NiAs-type aluminum arsenide was studied in RPA@r2SCAN, where its formation energy from the elements equals -0.4 eV per atom. Measurements on AlAs (F-43m) find a formation enthalpy of -120 kJ/mol (298 K, thermochemical tables).

Within DFT-PBEsol, monoclinic W2MnMgO8 (#3) (1 + 1 superlattice) (remark: not the ground state; doubtful) is found to have a conduction-band effective mass of 1.94 m0.

Within vdW-DF2, orthorhombic CrInFBrCl (#47) (1 + 1 superlattice) (remark: doubtful: it includes the strain energy of another functional's geometry) is found to have a formation energy from the elements of -1.6 eV per atom.

Within LMBJ, Ca2PN3 (Cmc21) is found to have a harmonic mean of the directional hole effective masses of 1.868 m0.

Within r2SCAN+D3(BJ), NbSeS (R3m) (1 + 1 superlattice) is found to have a cell volume per atom of 21 Å³ per atom.

Within DFT-HSE06, a two-dimensional structure of SnAt2 is found to have an electron affinity (EA) of 3.7 eV.

SrCaNb2O6 (P4/mmm) (1 + 1 superlattice) was studied in TPSS, where its electronic DOS in a window of about ±0.4 eV centered on the Fermi energy equals 0.252 states/eV per atom.

tetragonal RuVTa2 (#123) was studied in DFT-PBEsol, where its formation energy from the elements equals -0.3 eV per atom.

Within DFT (LDA), Ba2Sr2SeSTe2 (Pm) (2 + 2 superlattice) is found to have a harmonic mean of the directional hole effective masses of 0.413 m0.

orthorhombic Sc3SiS2 (#71) was studied in DFT-PBEsol, where its formation energy from the elements equals -1.6 eV per atom.

monoclinic RhMnAu2S4 (#3) (1 + 1 superlattice) was studied in DFT-HSE06 (remark: doubtful: the cell isn't fully relaxed), where its electronic DOS in a window of about ±0.4 eV centered on the Fermi energy equals 0.156 states/eV per atom, its spin polarisation in the vicinity of the Fermi level equals 99.30 % and its maximum spin magnetic moment on a single atom equals 3.899 μ_B.

Within DFT-r2SCAN, Cr2FeAl (Immm) is found to have a formation energy from the elements of 0.1 eV per atom.

Within DFT-PBEsol, orthorhombic CoSeS (#31) is found to have a cell volume per atom of 15 Å³ per atom.

LiNbO3-type zinc metatitanate (#161) was studied in WC (remark: doubtful: it includes the strain energy of another functional's geometry), where its formation energy from the elements equals -2.6 eV per atom. When ZnTiO3 (R-3) is measured, the formation enthalpy is -309.1 kcal/mol (298 K).

La2NiPtGe4 (C2/m) (2 + 2 superlattice) was studied in DFT-r2SCAN, where its electronic DOS in a window of about ±0.4 eV centered on the Fermi energy equals 0.406 states/eV per atom.

Within WC, tetragonal Ni4Co2MoMn (#123) (1 + 1 superlattice) (remark: doubtful: it includes the strain energy of another functional's geometry) is found to have a formation energy from the elements of 0.0 eV per atom.